DFT results

[revPBE] orthorhombic GeS (Pnma): electron band mass = 0.26 mₑ
[PBE+D3(BJ)] trigonal Pt4S4Se3Te (P3m1): ρ_calc = 9.069 g cm⁻³, average nearest-neighbor distance ⟨d_NN⟩ = 2.514 angstrom, cell length a = 3.531 angstrom, unit-cell parameter c = 21.59 angstrom, average Pt-site bond length (6 nearest neighbors) = 2.524 angstrom
[PBEsol] trigonal Pd5CuSn6 (P-3m1): electronic density of states near the Fermi level (within about 0.4 eV) = 0.410 states/eV per atom
[RPBE] tetragonal Ti2PtCo (P4/mmm): electronic density of states near the Fermi level (within about 0.2 eV) = 1.359 states/eV per atom
[revPBE] orthorhombic ordered Sn0.5Ge0.5O2 (Cmmm), -0.75% equibiaxial strain in (001): computed VBM–CBM gap = 1.13 eV
[Stillinger-Weber (force field)] Cd2Zn3S5 (R3m), -2% biaxial strain in the (11-20) plane: strain energy = 8.512 meV/atom, half-trace of the in-plane stress tensor (compression negative) = -3.240 GPa
[PBE] trigonal MnPt2Co (P3m1) (remark: not the ground state): electronic density of states near the Fermi level (within about 0.2 eV) = 0.959 states/eV per atom, Fermi-surface average of v_F = 3.150 10⁵ m/s, spin polarisation in the vicinity of the Fermi level = 2.27 %, largest single-site spin moment (m_max) = 3.308 μB
[PBE] hexagonal MoReS2Se2 (P-6m2), +3.6% biaxial strain in (0001), no Poisson relaxation: electronic density of states near the Fermi level (within about 0.2 eV) = 0.625 states/eV per atom
[SevenNet-0 (machine-learned potential)] orthorhombic YAlO3 (Imma): modulus of rigidity (Hill average) = 86.57 GPa, polycrystalline Young's modulus (Hill) = 224.2 GPa
[PBEsol] tetragonal Sn3STe2 (I4/mmm), at the lattice parameters of Zn3STe2: average nearest-neighbor distance ⟨d_NN⟩ = 2.647 angstrom, first-shell ⟨d⟩ at the Sn site = 2.749 angstrom
[SevenNet-l3i5 (machine-learned potential)] cubic HfSiO4 (F-43m), -2.4% equibiaxial strain in (001): mean atomic volume = 23.1 Å³/atom [experiment: unstrained HfSiO4 (I41/amd): volume 10.73 Å³/atom (diffraction)]
[LDA] tetragonal ordered Zn0.5Hg0.5I2 (P-4m2), ε_[100] = -1.6%, uniaxial: strain energy = 0.986 meV/atom, uniaxial stress σ (positive in tension) = -0.566 GPa